Calculated properties

Experiment gives unstrained BP (zincblende, F-43m) an electron mass of 0.67 m_e (300 K). PBE+D3(BJ) gives zinc-blende BP (biaxial ε∥ = -4.5%, (111) plane) a conduction-band effective mass of 0.37 m_0. Experimentally, BPO4 (tetragonal, I-4) has a density of 2.804 g/cm³ (X-ray density, grown by chemical transport). Experimentally, unstrained BPO4 (tetragonal, ordered low-cristobalite superstructure, I-4) has a = 4.338, c = 6.651 Å (293 K, powder X-ray diffraction with LaB6 standard). DFT-r2SCAN predicts that cristobalite-type BPO4 (I-4) (+0.5% biaxial strain in the (110) plane) has an a of 4.361 angstrom, a c-axis lattice parameter of 6.695 angstrom, a volumetric mass density of 2.760 g/cm³, a mean nearest-neighbour (NN) spacing of 1.475 angstrom and an ε⊥ (normal to the (110) plane) of -0.207 %.